Computed values

1. InN (indium nitride), (110)-cut slab, about 11 Å thick: PBE0@PBE IP 6.24 eV
2. CuAlNCl(11$\bar{2}$0) slab in P3m1, 4.9 Å film: PBE+D3 IP 4.90 eV
3. m-ZrO$_{2}$(010) slab, 5.2 Å film: DFT-PBEsol IP 3.83 eV
4. CdO in F-43m, (110) surface, 3.6 Å film: PBE+D3 IP 5.75 eV
5. CdZnSSe(11$\bar{2}$0) slab in P3m1, 8.2 Å film: DFT-PBE IP 5.89 eV
6. BiSbSeTe$_{2}$ in R3m, two-dimensional (2D) nanosheet, 2 layers: DFT (LDA) (remark: doubtful) IP 5.17 eV
7. In$_{2}$AlNSb$_{2}$(11$\bar{2}$0) slab in P3m1, 4.1 Å film: DFT-PBEsol IP 5.19 eV
8. SrCaTi$_{2}$O$_{6}$ (strontium calcium titanium oxide) in I$\bar{4}$2m, (100) surface, 5.5 Å film: DFT-PBEsol IP 5.35 eV
9. BiGaCS in R3m, two-dimensional (2D) nanosheet, 1 layer: PBE+D3(BJ) (remark: doubtful) IP 6.14 eV
10. LiInO$_{2}$ (lithium indium oxide) in I4$_{1}$/amd, (001) surface, 9.5 Å film: HSE06@PBE IP 6.45 eV
11. MgO, (001) film, about 10 Å thick: DFT-PBEsol IP 5.27 eV
12. Sb$_{2}$Te$_{3}$, two-dimensional (2D) nanosheet: revPBE IP 4.75 eV
13. Ga$_{2}$SeS in P3m1, two-dimensional (2D) nanosheet, 3 layers: PBE+D3(BJ) (remark: doubtful) IP 5.14 eV
14. HfSiC$_{2}$(11$\bar{2}$0) slab in P3m1, 6.7 Å film: HSE06@PBE IP 4.15 eV
15. SiGe$_{3}$H, two-dimensional (2D) nanosheet, with F for the outermost H: DFT-PBEsol IP 7.06 eV
16. rock-salt CdS in Fm-3m, (001) surface, 10.8 Å film: DFT-PBEsol IP 5.21 eV [observed: CdS (P63mc): ionisation energy 7.26 eV (photoemission)]
17. w-BN(11$\bar{2}$0) slab in P6$_{3}$mc, 6.4 Å film: DFT-PBE IP 6.36 eV
18. 1T-HfS$_{2}$ in P$\bar{3}$m1, two-dimensional (2D) nanosheet, 2 layers: DFT (r2SCAN) IP 6.64 eV
19. Si(111) slab, 6.3 Å film, hydrogen-capped: DFT-PBEsol IP 4.88 eV
20. matlockite-type BaFI(100) slab in P4/nmm, 11.5 Å film: HSE06@PBE IP 5.77 eV
21. KYS2 in R-3m, (11-20) surface, 8.1 Å film: hybrid DFT (HSE06) IP 5.34 eV
22. Al$_{2}$PAs(11$\bar{2}$0) slab in R3m, 7.9 Å film: revPBE+D3(BJ) IP 5.46 eV
23. InGa$_{4}$P$_{5}$ (indium gallium phosphide) in Cm, (010) surface, 7.8 Å film: DFT-PBEsol IP 5.33 eV
24. Sb$_{4}$SeS$_{5}$ in Cm, two-dimensional (2D) nanosheet, 2 layers: PBE+D3 (remark: doubtful) IP 5.49 eV
25. In$_{2}$AlSb$_{3}$ (indium aluminum antimonide) in P3m1, (11$\bar{2}$0) surface, 9.1 Å film: SCAN IP 4.81 eV
26. HfTiO$_{4}$ (hafnium titanium oxide) in P2$_{1}$/m, (010) surface, 3.6 Å film: DFT-PBE (remark: doubtful: the cells may differ in a second way, such as a distortion that only some of them made, so their differences needn't come from the stated change) IP 7.81 eV
27. wurtzite GaAs(11$\bar{2}$0) slab in P6$_{3}$mc, 6.0 Å film: HSE06@PBE IP 5.68 eV [observed: GaAs (F-43m): ionisation energy 5.4 eV]
28. LiCl (lithium chloride) in P6$_{3}$mc, (11$\bar{2}$0) surface, 13.7 Å film: PBE+D3(BJ) IP 7.74 eV
29. CsSrBr3 in Pnma, (100) surface, 8.4 Å film: HSE06@PBE IP 7.41 eV
30. Bi$_{2}$O$_{2}$Se(101) slab in I4/mmm, 7.4 Å film: DFT-PBEsol IP 4.78 eV [observed: Bi2O2Se (I4/mmm): ionisation energy 5.1 eV (n-type, valence band level)]
31. CdHgSe$_{2}$ (cadmium mercury selenide) in P3m1, (11$\bar{2}$0) surface, 4.3 Å film: DFT-PBEsol IP 5.64 eV
32. AlBN$_{2}$(11$\bar{2}$0) slab in P3m1, 8.6 Å film: TPSS IP 5.10 eV